Formula & Space group & Case & Method & Remark & Result & experiment \\
\hline
SnAlAgTe$_4$(100) slab & I-4 & - & band alignment in G0W0 (on r2SCAN's bands) & - & IP (G0W0) 5.64 eV; G0W0 electron affinity of the most stable surface 4.24 eV & - \\
Zr$_4$Sr$_4$O$_{11}$ & Pm & V$_{\mathrm{O}}^{0}$, O-rich limit & r²SCAN & - & formation energy 6.52 eV & - \\
Ga$_2$Ce(10-11) slab & P6/mmm & - & RPBE & on (10−11), next to Ce and Ga & E$_{ads}$(dissociated H$_2$, adjacent fragments, RPBE) -0.29 eV & - \\
ZnCd$_2$CaTe$_4$ & I-4 & - & r2SCAN+rVV10 & - & D$_{calc}$ 4.99 g/cc; formation energy with respect to competing phases 121 meV per atom; cohesion energy 2.82 eV atom⁻¹ & - \\
β-lead monoxide & Pbcm & K$_{\mathrm{Pb}}$ & the study of a defect (r2SCAN+rVV10, against HSE06's band edges, with one trapped carrier's self-interaction removed) & - & defect formation energy (DFE) with E$_F$ at the center of the band gap, under defect-favoring growth conditions 0.42 eV & - \\
Pr2PdO4 & Cmce & - & r2SCANh & 4f moments left out & total magnetic moment per atom 0.00 μB per atom & - \\
BiWSbO6 & C2 & - & r2SCAN+rVV10 & - & splitting between the lowest and next conduction bands at the conduction band minimum 1.07 eV; smallest energy separation to the next band among states near the valence band maximum 0.24 eV; minimum eigenvalue of the hole effective-mass tensor 1.66 m_e; hole effective mass in the heaviest direction 5.80 m_e; energy separation between the VBM and the opposite-spin valence band edge 0.00 eV; splitting between the top two valence bands at the VBM 0.64 eV & - \\
In$_4$Au$_2$La & Pnma & F$_{\mathrm{i}}$ & r²SCAN & - & interstitial fluorine binding energy 2.88 eV; partial atomic volume of a single added F atom 15.8 Å3; ΔM$_{tot}$ of the cell on adding one F atom 0.00 μ_B & - \\
AlSr$_3$O$_4$F & I4/mcm & - & DD-r2SCANH with spin-orbit coupling & - & calculated energy gap 7.68 eV & - \\
NbTl$_3$Te$_4$(110) slab & I-43m & - & r2SCAN+rVV10 & may be polar & surface energy per unit area 0.48 J/m² & - \\
Hg2CdSeS2 & Cm & - & r²SCAN & - & volume per atom 26.9 Å3/atom & - \\
Ni$_{15}$Mn$_4$Zr & P4/mmm & - & r²SCAN & the magnetic order is undecided & highest magnetic moment on any atom 3.61 μ_B; net magnetization 1.12 T; absolute DOS spin polarization at E$_F$ 38 %; lowest energy among non-FM spin configurations, referenced to FM 2 meV per magnetic atom & - \\
Ag16Cu8AsP7S32 & I-4 & - & r2SCANh & - & total magnetic moment per atom 0.00 μB per atom & - \\
Bi$_9$LiSi$_6$O$_{26}$ & P3 & - & r²SCAN & - & volume per atom 13.7 Å3/atom & - \\
HP-Bi2O3 & P31c & - & HSE & - & calculated minimum direct energy gap 2.63 eV & Bi2O3 (β, tetragonal, P-421c): band gap = 2.58 eV \\
potassium tetraperoxotantalate (K$_3$Ta(O$_2$)$_4$) & I-42m & - & HSE & - & calculated minimum direct energy gap 5.55 eV; calculated band gap in the presence of spin-orbit coupling 5.40 eV; D$_{calc}$ 3.78 g/cc; formation energy with respect to competing phases 117 meV per atom & - \\
Ca4NF5 & Immm & - & an estimate of Ce³⁺'s light (PBEsol ΔSCF and a learned potential's force constants) & - & estimated Stokes shift for trivalent cerium 0.50 eV; estimated PL linewidth of each Ce(III) doublet component at T = 300 K 287 meV & - \\
stannite InZn$_2$CuS$_4$ & - & - & r²SCAN & - & total magnetic moment per atom 0.00 μB per atom & - \\
beta-indium monoselenide & - & start: r²SCAN & GW (G0W0@r2SCAN) & - & calculated energy gap 1.45 eV & band gap = 1.34 eV (as the energy of the lowest free exciton, at 17 K, by optical absorption, on a single crystal) \\
ordered Mg$_{0.2}$Cd$_{0.8}$O & R-3m & - & HSE & - & calculated energy gap 1.49 eV & - \\
VHfGe(112) slab & I4/mmm & - & GGA-PBEsol & - & surface energy per unit area 2.15 J/m² & - \\
V$_{16}$Ni$_4$ZnCu$_3$O$_{48}$ & C2 & - & HSE & - & volume per atom 13.2 Å3/atom & - \\
BOYS (Sr$_3$Y(BO$_3$)$_3$) & R-3 & F$_{\mathrm{i}}$ & r²SCAN & - & interstitial fluorine binding energy 1.08 eV; partial atomic volume of a single added F atom 4.1 Å3; ΔM$_{tot}$ of the cell on adding one F atom 1 μ_B & - \\
FePb$_{31}$Se$_{32}$ & Fmm2 & - & r2SCAN+rVV10 & - & heat of formation -0.65 eV atom⁻¹ & - \\
ZnAg$_2$GeTeS$_3$ & Cm & - & G0W0@r2SCAN (with r2SCAN's spin-orbit coupling added) & - & minimum vertical band gap from one-shot GW with spin-orbit coupling 1.22 eV; calculated minimum direct gap minus fundamental gap from G0W0 with spin-orbit coupling 0.00 eV & - \\
ordered RbMg$_{0.5}$Zn$_{0.5}$F$_3$ & P4/mmm & start: r²SCAN, carriers: holes & G0W0@r2SCAN & - & minimum directional hole effective mass (G₀W₀) 0.82 m_e; hole mass m$_h$ at the G_0W_0 level (max. over directions) 5.79 m_e; assured hole density-of-states effective mass (G0W0) 2.93 m_e; hole complexity factor (G0W0) 1.9; assured hole complexity factor (G0W0) 1.9 & - \\
MoZrO$_5$(130) slab & C2/c & - & r²SCAN & - & surface energy per unit area 0.57 J/m² & - \\
orthorhombic neodymium orthoferrite(121) slab & - & on: cation & r2SCAN+U & - & adsorption energy of CO at a cation site -0.37 eV & - \\
beta-trilithium phosphate & - & - & HSE & - & total magnetic moment per atom 0.00 μB per atom & - \\
TcZr$_3$ & Immm & - & r²SCAN & - & D$_{calc}$ 7.49 g/cc; formation energy with respect to competing phases 4 meV per atom; cohesion energy 6.07 eV atom⁻¹; total DOS at the Fermi energy 0.84 per eV per atom & - \\
layered perovskite VSr$_2$O$_4$ & - & - & r2SCANh & - & highest magnetic moment on any atom 0.76 μ_B; net magnetization 0.00 T; lowest energy among non-FM spin configurations, referenced to FM -46 meV per magnetic atom & - \\
AlRhGd & Pnma & - & r²SCAN & the magnetic order is undecided & highest magnetic moment on any atom 7.08 μ_B; net magnetization 0.00 T; absolute DOS spin polarization at E$_F$ 0.00 %; lowest energy among non-FM spin configurations, referenced to FM -4 meV per magnetic atom & - \\